[HSE06] AgAlTe2 in I-42d: calculated energy gap = 2.1 eV [experiment: band gap 2.3 eV]
[HSE06] BaZn2O3 in Immm, #71: calculated energy gap = 3.1 eV
[r2SCAN] CaPd2Al in P63/mmc, #194: calculated energy gap = 0.0 eV
[HSE06+D3] SrPH in R3m: calculated energy gap = 1.4 eV
[HSE06] CdAlSbSe in R3m, #160: calculated energy gap = 1.3 eV
[HSE06] Al2SiSe in I-42d: calculated energy gap = 1.8 eV
[r2SCAN] ZrSnSe4 in P-3m1: calculated energy gap = 0.7 eV
[DD-r²SCANH with spin-orbit coupling] AgZn2InTe4 in I-42m: calculated energy gap = 1.4 eV
[HSE06] KYGeS4 in P21, #4: calculated energy gap = 3.6 eV [experiment: band gap 3.15 eV]
[HSE06] CuGaCl4 in P-42c, #112: calculated energy gap = 3.8 eV
[HSE06] Tl3VSe4 in I-43m: calculated energy gap = 2.3 eV
[DD-RSH-CAM with spin-orbit coupling] Pb2B2O5 in P1, #1: calculated energy gap = 4.5 eV
[r2SCAN] Li3Ni4CoO8 in C2/m, #12: calculated energy gap = 0.0 eV
[r²SCAN+rVV10] wurtzite-stannite Cu2CdGeS4: calculated energy gap = 0.8 eV [experiment: band gap 2.0 eV (wurtz-stannite, 300 K, average or recommended value)]
[r2SCAN] CoOs3 in Pm-3m: calculated energy gap = 0.0 eV
[HSE06] ordered Rb0.5Na0.5TaO3 in Fm-3m, #225: calculated energy gap = 3.6 eV
[G0W0 with spin-orbit coupling] Zr3SiO8 in I-42m, #121: calculated energy gap = 6.2 eV
[HSE06] GeSi3 in P-4m2: calculated energy gap = 0.9 eV
[HSE06] LiSrVF6 in P-31c, #163: calculated energy gap = 3.7 eV
[HSE06] YAs5O14 in Pnma, #62: calculated energy gap = 4.9 eV
[an optimally tuned hybrid with spin-orbit coupling] ZnBeO2 in I-42d: calculated energy gap = 5.8 eV
[TASK] CuMg2InS4 in I-42m: calculated energy gap = 2.2 eV
[HSE06] ordered Hg0.25Cd0.75Te in P-43m, #215: calculated energy gap = 1.1 eV [experiment: Hg0.25Cd0.75Te (alloy, F-43m): optical gap 1.03 eV (film, electrodeposited, annealed at 300 C, optical absorption)]
[HSE06] Ba6ThO8 in Fm-3m, #225: calculated energy gap = 4.1 eV